crystal, symmetry, case, functional, result, lab value
Mo2SF, #187, -, DFT (PBE), shear modulus 67 GPa; Young's modulus 178 GPa, -
TiSi2O6, C2, -, r2SCANh, volume 14.2 Å³/atom, -
CaEu2WO6, #12, -, r2SCAN meta-GGA, largest atomic moment 6.63 μB; magnetisation 1.19 T; lead of parallel spins over the best other order 3 meV per magnetic atom, -
B2 Mg0.5Hg0.5, -, -, r2SCAN meta-GGA, energy of formation -0.23 eV/atom, "formation enthalpy -56.3 kJ/mol for MgHg (298 K, Knudsen effusion mass spectrometry)"
ordered BiI1.5Cl1.5, #22, -, r2SCAN+rVV10, volume 37.9 Å³/atom, -
bracewellite (CrO(OH)), -, -, r2SCAN+U+rVV10, net moment 0.75 μB/atom, -
Dy2AuCd2Ge3, #194, -, r2SCAN meta-GGA, volume 22.2 Å³/atom, -
FeV2O4, #70, -, r2SCAN+U, calculated least direct gap 1.15 eV, -
L21 MgNi2Sb, -, -, DFT (PBE), energy of formation -0.23 eV/atom, -
SnI2, #62, start: r²SCAN, G0W0@r2SCAN, least direct gap by G0W0 from r2SCAN 3.29 eV; excess of the least direct gap over the band gap by G0W0 from r2SCAN 0.15 eV, "SnI2 (layered 2H-PbI2 type (1T) monolayer, P-3m1): band gap 2.9 eV (monolayer, film, scanning tunnelling spectroscopy)"
LuHfHO3, #4, -, DFT (PBE), net moment 0.00 μB/atom, -
Mg2ZnP2, #14, -, HSEsol, energy of formation -0.61 eV/atom, -
RbClF4, I4/mcm, -, r2SCAN meta-GGA, volume 18.7 Å³/atom, -
CaO2, Immm, -, r2SCAN meta-GGA, density 3.14 g/cm³; cohesive energy 4.73 eV/atom, CaO2 (I4/mmm): density 3.23 g/cm³
Ba2NiCoO6, Pmma, -, r2SCAN meta-GGA, density 6.18 g/cm³; energy above competing phases -3 meV/atom; cohesive energy 5.05 eV/atom; states at Fermi level 0.23 per eV per atom, -
Er4Pt7Al6, #229, -, DFT (PBE), density 11.98 g/cm³; energy above competing phases 5 meV/atom; states at Fermi level 0.43 per eV per atom, -